Simulation summary

Al5Ni (P4/mmm) by PBE (remark: without LO-TO splitting) -> highest optical phonon frequency at Γ 305 cm^-1
t-tellurium by PBE+D3 (remark: without LO-TO splitting) -> highest optical phonon frequency at Γ 129 cm^-1; vs experimental value: highest zone-centre phonon = 141.1 cm⁻¹ (hexagonal (trigonal) tellurium, Raman)
Mo5TaN6 (C2/m) by MACE-MPA-0 (machine-learned potential) (remark: without LO-TO splitting) -> highest optical phonon frequency at Γ 614 cm^-1
delta-tungsten mononitride, uniaxial [1-100] strain of +1%, laterally clamped by PET-OMat-S (machine-learned potential) (remark: without LO-TO splitting) -> highest optical phonon frequency at Γ 384 cm^-1